DFT results

When Ruddlesden-Popper Sr₂SnO₄ (#139) ((001) in-plane biaxial strain of +1.5%, no out-of-plane cell relaxation) is calculated with HSE06@PBE, the calculated Eg^dir is 4.283 eV. When unstrained Sr2SnO4 (Cmce) is measured, the optical gap is 4.6 eV (roughly, at an unstated temperature, by optical absorption).

We ran rev-vdW-DF2 on PHF₂ (#19) (+2% (001) biaxial strain) and found that its calculated Eg^dir is 3.478 eV.

When BaPbZr₂O₆ (#38) is calculated with SCAN, the calculated Eg^dir is 4.237 eV.

We ran HSE06@PBE on Cd2ZnSeTe2 (Imm2) (+1% biaxial strain in the (100) plane) and found that its calculated Eg^dir is 1.173 eV.

We ran HSE06+D3(BJ) on CuZn₂GaS₄ (#121) and found that its calculated Eg^dir is 2.674 eV.

We ran PBE0 on TiSi2C3 (P3m1) (-3% biaxial strain in the (0001) plane) and found that its calculated Eg^dir is 2.581 eV.

We ran rev-vdW-DF2 on Ba₂ZrTiO₆ (#99) ((110) in-plane biaxial strain of -3%, no out-of-plane cell relaxation) and found that its calculated Eg^dir is 2.571 eV.

When MgSn3O4 (P4mm) (at 8 GPa) is calculated with TPSS (remark: doubtful: the gap is so narrow that the bands may be crossed or inverted), the calculated Eg^dir is 1.294 eV.

We ran PBE on MgB₂TiO₆ (#148) and found that its calculated Eg^dir is 2.849 eV.

We ran PBE on SrGa2ZrO6 (R32) and found that its calculated Eg^dir is 3.336 eV.

When GaScN₂ (#115) (lattice fixed to that of GaAlN₂) is calculated with r2SCAN, the calculated Eg^dir is 3.877 eV.

We ran GLLB-SC on Al3P2As (P3m1) (+1% uniaxial strain along [0001], other dimensions held) and found that its calculated Eg^dir is 3.519 eV.